Calculated properties

intermetallic Ba$_{4}$Ag (Pm$\bar{3}$m)
functional: vdW-DF-C09
V/N: 49.6 Å3/atom

intermetallic WCoIrRh (I$\bar{4}$m2)
functional: PBEsol
c$_{12}$: 246.0 GPa
c$_{13}$: 235.6 GPa
c$_{33}$: 505.1 GPa
c$_{44}$: 200.5 GPa
largest local spin magnetic moment μ$_{spin}$: 1.269 μ_B
Poisson's ratio (Hill): 0.276

Nb$_{8}$AsP$_{7}$ (Cmm2), -0.8% biaxial strain parallel to (010)
functional: PBEsol
V/N: 15.6 Å3/atom

Rb2V2Br5Cl (Amm2)
functional: r2SCAN+rVV10
remark: not the ground state
largest local spin magnetic moment μ$_{spin}$: 2.606 μ_B

strontium calcium indium oxide Sr$_{2}$CaInO (P4/mmm)
functional: PBEsol
remark: doubtful
D(E) averaged from about 0.2 eV below to about 0.2 eV above E$_{F}$: 0.499 states/eV per atom

ruthenium aluminum silicide Ru$_{4}$Al$_{3}$Si (Pmmm)
functional: PET-OMat-S (machine-learned potential)
minimum optical phonon frequency ω$_{min}$ at the Γ point (imaginary modes negative): 110.4 cm^-1

Sr$_{2}$SI$_{2}$ (P$\bar{3}$m1)
functional: vdW-DF2
V/N: 39.8 Å3/atom

AgAlSiSe4 (I-4)
functional: LDA
V/N: 23.8 Å3/atom

barium silver oxide BaAgO$_{4}$ (P$\bar{1}$)
functional: r2SCAN
minimum optical phonon frequency ω$_{min}$ at the Γ point (imaginary modes negative): 68.41 cm^-1

CaAl4O7 (C2/c)
functional: r2SCAN
V/N: 12.4 Å3/atom
observed: volume = 12.43 Å³/atom (diffraction)

intermetallic TaVGa (Imma), +1% biaxial strain parallel to (100)
functional: r2SCAN
cell length a: 4.902 Å
lattice constant b: 5.100 Å
length of lattice vector c: 7.327 Å
density ρ: 10.94 g/cm³
mean NN distance: 2.636 Å
shortest V–X distance (X in the first shell): 2.451 Å

intermetallic Mo$_{2}$Ru$_{4}$AgAl (R$\bar{3}$m), -3.6% [0001] uniaxial strain
functional: r2SCAN
remark: without LO-TO splitting
highest-frequency Γ mode without LO–TO splitting: 403 cm^-1